{"compound": "theta-TaN", "space_group": "P-6m2, No. 187", "system": "-4.5% biaxial strain in the (0001) plane", "method": "PBE", "volume [Å³/atom]": 10, "expt.": "unstrained TaN (P-6m2): volume = 10.78 Å³/atom (diffraction)"}
{"compound": "cubic Heusler Mn3Ge", "space_group": "Fm-3m", "method": "PBEsol", "remark": "doubtful", "volume [Å³/atom]": 11}
{"compound": "CoPtPd2Si4", "space_group": "Pm", "system": "+1.5% uniaxial strain along [001]", "method": "PBE", "volume [Å³/atom]": 14}
{"compound": "L12 Pd3Fe", "space_group": "Pm-3m, No. 221", "method": "PBEsol", "volume [Å³/atom]": 14}